In the lab, C4H6CuO6 (P21/c) shows a volume of 9.67 Å³/atom (293 K, diffraction). According to r²SCAN+rVV10, C4H6CuO6 in No. 14 has a cell volume per atom of 8.7 Å^3/atom. At the r²SCAN+rVV10 level, BaRhBi2 in Cmcm shows a cell volume per atom of 29.6 Å^3/atom. Experiment gives C4H14F5InN2 (Ibam) a volume of 8.58 Å³/atom (150 K, diffraction). According to r²SCAN+rVV10, C4H14F5InN2 in No. 72 has a cell volume per atom of 8.3 Å^3/atom. In experiments on C13H17Cl2N5O2Pt (P-1), the volume is 11.02 Å³/atom (301 K, diffraction). According to r²SCAN+rVV10, C13H17Cl2N5O2Pt in P-1 has a cell volume per atom of 10.3 Å^3/atom. According to r2SCAN, Sr3Zn3Ge2 in Cmcm has a cell volume per atom of 26.3 Å^3/atom. At the r2SCAN level, Nb8W in No. 139 shows a cell volume per atom of 17.8 Å^3/atom. At the r2SCAN level, TiFeAl2 in No. 216 shows a cell volume per atom of 13.7 Å^3/atom. At the r2SCAN level, Ti2RuRh in No. 225 shows a cell volume per atom of 14.5 Å^3/atom.